DFT results

compound & symmetry & method & remark & formation energy per atom [eV per atom] & measured \\
\hline
tetragonal IrNi$_3$CuAl$_5$ intermetallic & P4mm & MACE-MPA-0 (machine-learned potential) & - & -0.6 & - \\
Sc8C4S2TeSe & Imm2 & PET-OMAD-S (machine-learned potential) & - & -1.2 & - \\
orthorhombic gold cadmium indium antimonide (Au$_8$CdInSb$_6$) & Immm & DFT-PBEsol & - & -0.1 & - \\
hexagonal Ag$_3$Al intermetallic & P$\bar{6}$m2 & r2SCAN+SOC & - & 0.0 & - \\
rhombohedral ordered Zn$_{0.5}$Cd$_{0.5}$SnO$_3$ & R3 & DFT-r2SCAN & doubtful: it includes the strain energy of another functional's geometry & -1.7 & - \\
monoclinic nickel gallium antimonide (Ni$_8$Ga$_2$Sb) & C2/m & DFT-r2SCAN & - & -0.2 & - \\
L12 Pu$_3$Ga & - & DFT (LDA) & not the ground state & -0.3 & formation enthalpy = -158.2 kJ/mol (solution calorimetry) \\
TaW3Al12 & Immm & DFT-r2SCAN & - & -0.2 & - \\